DFT results

## CsTlBr$_2$ in No. 164
GW (G₀W₀@PBE) results
theoretical smallest valence-to-conduction band gap at the same k-point: 5.017 eV

## HfCl$_4$ in No. 13, (001)-plane biaxial strain: +0.75%
LDA results
theoretical smallest valence-to-conduction band gap at the same k-point: 3.823 eV

## CsYF$_4$ in No. 166
PBEsol results
theoretical smallest valence-to-conduction band gap at the same k-point: 7.151 eV

## BC$_2$P in No. 25
GW (G₀W₀@PBE) results
theoretical smallest valence-to-conduction band gap at the same k-point: 1.685 eV

## TiWO5 in Pm, at 5 GPa
r²SCAN0 results
theoretical smallest valence-to-conduction band gap at the same k-point: 3.442 eV

## matlockite PbFCl, +3% (001) biaxial strain, out-of-plane dimension fixed
GLLB-SC results
theoretical smallest valence-to-conduction band gap at the same k-point: 6.103 eV
experiment: unstrained PbFCl (P4/nmm): band gap = 5.2 eV (single crystal, reflection spectroscopy)

## CsBiF$_4$ in No. 166, under +0.75% shear between [0001] and [1$\bar{1}$00]
r2SCAN results
theoretical smallest valence-to-conduction band gap at the same k-point: 5.171 eV

## ZrSn$_2$GeSi$_2$N$_8$ in No. 6, -1.5% strain applied along the [001] axis
LDA results
theoretical smallest valence-to-conduction band gap at the same k-point: 1.609 eV

## KGaSe2 in I-42d, +1.6% biaxial strain in the (001) plane
HSE06@PBE results
theoretical smallest valence-to-conduction band gap at the same k-point: 2.462 eV

## MgZnO2 in P3m1, at 10 GPa
HSE06@PBE results
theoretical smallest valence-to-conduction band gap at the same k-point: 3.841 eV
experiment: MgZnO2 (alloy, P63mc): band gap = 4.5 eV (film)

## Al$_3$PAsSb in No. 8
GW (G₀W₀@PBE) results
theoretical smallest valence-to-conduction band gap at the same k-point: 1.527 eV

## rhombohedral perovskite KNbO$_3$
GW (G₀W₀@PBE) results
theoretical smallest valence-to-conduction band gap at the same k-point: 4.586 eV